In experiments on CoSi2 (Fm-3m), the volume is 12.87 Å³/atom (diffraction). When fluorite-type cobalt disilicide (space group Fm-3m) is calculated with MACE-MPA-0 (machine-learned potential), the volume is 13 Å³/atom. We ran PBEsol on MoW2Ge2Si4 (space group C2/m) and found that its volume is 14 Å³/atom. When TiZr2Hf3C3N3 (space group P31m) is calculated with PET-OMAD-S (machine-learned potential), the volume is 12 Å³/atom. We ran r2SCAN on Zn4MgS5 (space group R3m) and found that its volume is 20 Å³/atom.